DFT results

## orthorhombic ZnCdPdTi (space group Pmm2, No. 25)
DFT (PBE) results
remark: doubtful: it includes the strain energy of another functional's geometry
enthalpy of formation: -0.19 eV/atom

## orthorhombic Ta2AsP (space group Imm2, No. 44)
PET-OMat-S (machine-learned potential) results
cell volume per atom: 16.7 Å³/atom

## trigonal Mo2WNbC2Si2 (space group P3m1, No. 156), m/n superlattice, m = 1, n = 1
DFT (PBEsol) results
cell volume per atom: 12.6 Å³/atom

## LaScNb2O8 (space group Cm)
r2SCAN+D3(BJ)-ATM results
remark: doubtful
electron band mass: 1.52 m_0

## rhombohedral NbHfCN (space group R3m, No. 160)
PET-OMat-S (machine-learned potential) results
enthalpy of formation: -1.13 eV/atom

## CrFeCN (space group P3m1), 1 + 1 superlattice
PET-OMat-S (machine-learned potential) results
G_Hill: 28.42 GPa
isotropic Young's modulus in the Voigt–Reuss–Hill (VRH) scheme: 81.40 GPa
c11: 275.1 GPa
c12: 211.4 GPa
c13: 154.4 GPa
c33: 240.1 GPa

## trigonal SnK2GeSb2 (space group P3m1, No. 156), m/n superlattice, m = 2, n = 2
DFT (r2SCAN) results
enthalpy of formation: -0.37 eV/atom

## tetragonal GaScN2 (space group P4/mmm, No. 123)
vdW-DF-cx results
cell volume per atom: 10.7 Å³/atom

## HCaOCl (space group P63mc)
DFT (PBE) results
harmonic mean of the directional hole effective masses: 1.410 m_0

## trigonal CdZnSeTe (space group P3m1, No. 156), m/n superlattice, m = 2, n = 2
DFT (PBEsol) results
ρ_calc: 5.716 g/cc
mean distance to the closest neighbouring atom: 2.568 Å
cell parameter a: 4.271 Å
c-axis length: 14.14 Å
Cd–neighbour distance averaged over the 4 closest atoms: 2.686 Å
Zn–neighbour distance averaged over the 4 closest atoms: 2.576 Å

## Au2Pd2In3Sn (space group Pmm2)
DFT (PBE) results
DOS within ~0.4 eV of E_F: 0.369 states/eV per atom

## tetragonal SnTiO4 (space group P-421m, No. 113), m/n superlattice, m = 2, n = 2
MACE-MPA-0 (machine-learned potential) results
cell volume per atom: 11.6 Å³/atom

## Pb2CSi (space group R3m)
optB88-vdW results
remark: doubtful: it includes the strain energy of another functional's geometry
enthalpy of formation: 1.12 eV/atom

## ZrS2, isolated sheet, bilayer, one layer rotated by 180°, S directly above Zr
hybrid DFT (HSE06) results
theoretical minimum direct band gap: 2.532 eV

## tetragonal Al2PAs (space group P-4m2, No. 115)
GFN1-xTB (tight binding) results
cell volume per atom: 21.4 Å³/atom

## ZrSeTe, isolated sheet, bilayer, parallel stacking, Te above a hollow site
DFT (LDA) results
remark: doubtful
electron affinity χ: 5.44 eV

## anatase HfO2
DFT (PBE) results
maximum zone-centre phonon frequency ω_max of the modelled cell: 636.3 cm-1

## EuCd2SbAs (space group P3m1), 1 + 1 superlattice
MACE-MPA-0 (machine-learned potential) results
enthalpy of formation: -0.56 eV/atom

## TiSe2, sheet, two layers, parallel, Se over Se
DFT (LDA) results
DOS within ~0.2 eV of E_F: 0.300 states/eV per atom
adhesion energy between the two layers: 0.142 J/m^2

## tetragonal Ni2FeMn (space group I4/mmm, No. 139)
DFT (PBE) results
DOS within ~0.4 eV of E_F: 1.102 states/eV per atom
spin polarization ratio near the Fermi energy: -31.27 %
maximum local spin moment: 3.234 μB

## tetragonal RbCsSe (space group P4/nmm, No. 129), m/n superlattice, m = 1, n = 1
revPBE+D3(BJ) results
remark: doubtful
harmonic mean of the directional hole effective masses: 2.512 m_0

## GaInSe2, isolated sheet, bilayer, one layer rotated by 180°, Se directly above In
PBEsol+D3(BJ) results
theoretical bandgap energy: 1.00 eV

## orthorhombic WTaSiGe (space group Pmm2, No. 25), m/n superlattice, m = 2, n = 2
PW91 results
cell volume per atom: 16.3 Å³/atom

## monoclinic Cd2SeSO8 (space group C2/m, No. 12), m/n superlattice, m = 2, n = 2
DFT (PBE) results
harmonic mean of the directional hole effective masses: 1.892 m_0

## Sr2ScReO6 (space group Fm-3m)
SevenNet-l3i5 (machine-learned potential) results
enthalpy of formation: -2.65 eV/atom

## tetragonal Zr2N (space group P42/mnm, No. 136)
DFT (LDA) results
remark: doubtful: it includes the strain energy of another functional's geometry
enthalpy of formation: -1.54 eV/atom

## tetragonal HfZrCN (space group P4/mmm, No. 123)
SCAN results
remark: doubtful: it includes the strain energy of another functional's geometry
enthalpy of formation: -1.60 eV/atom

## InS, isolated sheet, 2L, θ = 180°, S atop S
PBE+rVV10L results
ionization potential (IP): 6.22 eV

## trigonal Hf2S2TeSe (space group P3m1, No. 156)
PBE+D3(BJ) results
theoretical bandgap energy: 0.00 eV

## hexagonal Fe4Sb2TeSe (space group P-6m2, No. 187), m/n superlattice, m = 2, n = 2
DFT (PBEsol) results
enthalpy of formation: -0.03 eV/atom

## monoclinic GeZrO4 (space group Pc, No. 7)
SevenNet-l3i5 (machine-learned potential) results
cell volume per atom: 11.0 Å³/atom
measured: GeZrO4 (I41/a): volume = 10.41 Å³/atom (diffraction)

## Bi2ScFeO6 (space group R3), 1 + 1 superlattice
DFT (LDA) results
harmonic mean of the directional hole effective masses: 2.548 m_0
maximum local spin moment: 4.074 μB